First-principles data

- cubic Ba₂P (Fm3̄m, no. 225): r²SCAN+rVV10 (remark: the magnetic order is undecided) net magnetization 0.23 μB/atom
- triclinic YCu₄O₈ (P1̄, no. 2): r2SCAN density 5.06 g/cm3, formation energy ΔEcp relative to the most competing phases 195 meV atom⁻¹, E_coh 4.34 eV/atom, electronic density of states at the Fermi level N(EF) 0.39 per eV per atom
- cubic Ni₂FeO₄ (Fd3̄m, no. 227): r2SCAN net magnetization 0.29 μB/atom
- Ba5Mo4O15 (P-3m1): r2SCAN atomic volume 13.8 A^3/atom
- cubic MgBeF₄ (Ia3̄d, no. 230): r2SCAN atomic volume 9.5 A^3/atom
- monoclinic K₂TiS₃ (C2/c, no. 15): HSE06 calculated band gap Eg 2.13 eV
- orthorhombic Hf₅In₂B₈ (Immm, no. 71): r2SCAN formation energy from the elements -0.82 eV/atom
- rhombohedral Mg₄As₂Te (R3̄m, no. 166): HSE06 calculated direct band gap 0.76 eV
- cubic Sr₃PbTeSe₃ (Pm3̄m, no. 221): r²SCAN+rVV10 K0 45 GPa
- orthorhombic Ca₂HfO₄ (Pbam, no. 55): r²SCAN+U, scaled to measurement photoluminescence (PL) emission energy of divalent manganese from r2SCAN with a Hubbard U correction 1.64 eV
- orthorhombic SnS (Pnma, no. 62): HSE06+D3 calculated direct band gap 1.18 eV, calculated SOC-corrected band gap 0.47 eV, density 5.47 g/cm3, formation energy ΔEcp relative to the most competing phases 9 meV atom⁻¹ [experiment: smallest direct gap 1.3 eV (alpha-SnS, orthorhombic Pnma, single crystal, 300 K, spectroscopic ellipsometry), band gap 1.16 eV (orthorhombic (GeS-type, Pnma), single crystal, 20 K, x-polarised optical absorption), density 5.197 g/cm³ (herzenbergite, calculated from X-ray cell)]
- tetragonal Fe₅Pt₃ (P4/mmm, no. 123): r2SCAN density 13.60 g/cm3, E_coh 5.17 eV/atom, electronic density of states at the Fermi level N(EF) 0.611 per eV per atom
- La3Ga5SnO14 (P321): HSE06 formation energy from the elements -2.50 eV/atom
- trigonal Zr₃W₂C₄ (P3̄m1, no. 164): r2SCAN net magnetization 0.00 μB/atom
- Tm2RhGe2 (C2/m), (20-1) surface: r2SCAN (remark: on (20−1), nearest to Rh and Tm) r2SCAN energy of CH₄ fragments coadsorbed on neighboring sites 0.09 eV
- Zr6Pd16Si7 (Fm-3m), (511) surface: r2SCAN surface energy 1.75 J/m^2
- delafossite CuInO₂ (R3̄m, no. 166): HSE06 calculated band gap Eg 1.69 eV
- Lu3Pd (Pnma): r²SCAN+rVV10 atomic volume 24.9 A^3/atom
- orthorhombic BaLa₂NiO₅ (Immm, no. 71): r²SCAN+U formation energy from the elements -3.01 eV/atom
- orthorhombic Li₃Ti₃V₅Co₈Si₈ (Pmm2, no. 25): r2SCAN formation energy from the elements -0.56 eV/atom
- rhombohedral AgS (R3̄m, no. 166): r²SCAN+rVV10 atomic volume 21.5 A^3/atom
- monoclinic Cu₃Cr₂IrO₆ (C2/m, no. 12): r²SCAN+U K0 177 GPa
- tetragonal Hf₃Ge (P4₂/n, no. 86), (201) surface: r2SCAN vacuum work function 3.65 eV
- Re3TcGa2Al2Si4 (P4mm): HSE06 calculated direct band gap 1.13 eV, calculated SOC-corrected band gap 0.74 eV